DFT results

triclinic GaLiF3 [P-1, #2], temperature: 300 / Boltzmann equation in r2SCAN / average κ_L (r2SCAN, 300 K) 2.22 W/m·K
KBaSb [F-43m], temperature: 300 / Boltzmann equation in r2SCAN / average κ_L (r2SCAN, 300 K) 2.84 W/m·K / 300 K lattice thermal conductivity (LTC) in the lowest-κ direction from r2SCAN Boltzmann transport calculations 2.84 W/m·K / ratio of κ_L in the most conductive direction to that in the least conductive at 300 K (Boltzmann transport, r²SCAN) 1.00 / average phonon linewidth-to-frequency ratio at 300 K from the Boltzmann transport equation with r2SCAN 1.8 % / off-diagonal share of the lattice thermal conductivity at 300 K from r2SCAN Boltzmann transport 1 %
half-Heusler yttrium platinum antimonide, temperature: 300 / Boltzmann equation in r2SCAN / average κ_L (r2SCAN, 300 K) 4.18 W/m·K / 300 K lattice thermal conductivity (LTC) in the lowest-κ direction from r2SCAN Boltzmann transport calculations 4.18 W/m·K / ratio of κ_L in the most conductive direction to that in the least conductive at 300 K (Boltzmann transport, r²SCAN) 1.00 / average phonon linewidth-to-frequency ratio at 300 K from the Boltzmann transport equation with r2SCAN 1.3 % / off-diagonal share of the lattice thermal conductivity at 300 K from r2SCAN Boltzmann transport 1 %
monoclinic Ra2IBrF2 [P2_1/m, #11] / Boltzmann equation in r2SCAN / average κ_L (r2SCAN, 300 K) 1 W/m·K
rhombohedral SrHfB2O6 [R-3, #148], temperature: 300 / Boltzmann equation in r2SCAN / average κ_L (r2SCAN, 300 K) 5.14 W/m·K
LiLuF4 [I41/a] / Boltzmann equation in r2SCAN / average κ_L (r2SCAN, 300 K) 5.33 W/m·K [expt.: thermal conductivity = 6 W/(m K) (scheelite, 300 K)]
orthorhombic PtSiS [Pbca, #61] / Boltzmann equation in r2SCAN / average κ_L (r2SCAN, 300 K) 25.4 W/m·K / ratio of κ_L in the most conductive direction to that in the least conductive at 300 K (Boltzmann transport, r²SCAN) 1.85 / 300 K lattice thermal conductivity (LTC) in the lowest-κ direction from r2SCAN Boltzmann transport calculations 16.50 W/m·K
alpha-PbO2-type titanium(IV) oxide, temperature: 300 / Boltzmann equation in r2SCAN / average κ_L (r2SCAN, 300 K) 7.6 W/m·K [expt.: TiO2 (P42/mnm): thermal conductivity = 8.4 W/(m K) (polycrystal, 300 K, sample density 4.175 g/cm3)]
Ruddlesden-Popper distrontium titanate / Boltzmann equation in r2SCAN / average κ_L (r2SCAN, 300 K) 6 W/m·K [expt.: Sr2TiO4 (I4/mmm): thermal conductivity = 2.9 W/(m K) (film, 200 nm, along c, 295 K, time-domain thermoreflectance)]
cubic PbNiTh [F-43m, #216], temperature: 300 / Boltzmann equation in r2SCAN / average κ_L (r2SCAN, 300 K) 10.08 W/m·K
monoclinic GaCaF5 [C2/c, #15], temperature: 300 / Boltzmann equation in r2SCAN / average κ_L (r2SCAN, 300 K) 2.71 W/m·K
tetragonal Be2CuBS4 [I-42m, #121], temperature: 300 / Boltzmann equation in r2SCAN / average κ_L (r2SCAN, 300 K) 21.9 W/m·K / 300 K lattice thermal conductivity (LTC) in the lowest-κ direction from r2SCAN Boltzmann transport calculations 21.42 W/m·K / ratio of κ_L in the most conductive direction to that in the least conductive at 300 K (Boltzmann transport, r²SCAN) 1.06 / average phonon linewidth-to-frequency ratio at 300 K from the Boltzmann transport equation with r2SCAN 0.8 % / off-diagonal share of the lattice thermal conductivity at 300 K from r2SCAN Boltzmann transport 1 %
rhombohedral CsTaP2O8 [R-3, #148], temperature: 300 / Boltzmann equation in r2SCAN / average κ_L (r2SCAN, 300 K) 1.49 W/m·K / 300 K lattice thermal conductivity (LTC) in the lowest-κ direction from r2SCAN Boltzmann transport calculations 0.70 W/m·K / ratio of κ_L in the most conductive direction to that in the least conductive at 300 K (Boltzmann transport, r²SCAN) 2.69 / average phonon linewidth-to-frequency ratio at 300 K from the Boltzmann transport equation with r2SCAN 3.5 % / off-diagonal share of the lattice thermal conductivity at 300 K from r2SCAN Boltzmann transport 13 %
orthorhombic Sc2YLuO6 [Pmc2_1, #26], temperature: 300 / Boltzmann equation in r2SCAN / average κ_L (r2SCAN, 300 K) 2.1 W/m·K
spinel MgRh2O4 [Fd-3m], temperature: 300 / Boltzmann equation in r2SCAN / average κ_L (r2SCAN, 300 K) 55.2 W/m·K / 300 K lattice thermal conductivity (LTC) in the lowest-κ direction from r2SCAN Boltzmann transport calculations 55.21 W/m·K / ratio of κ_L in the most conductive direction to that in the least conductive at 300 K (Boltzmann transport, r²SCAN) 1.00 / average phonon linewidth-to-frequency ratio at 300 K from the Boltzmann transport equation with r2SCAN 0.5 % / off-diagonal share of the lattice thermal conductivity at 300 K from r2SCAN Boltzmann transport 1 %
dolomite-type barium titanium borate, temperature: 300 / Boltzmann equation in r2SCAN / average κ_L (r2SCAN, 300 K) 2.59 W/m·K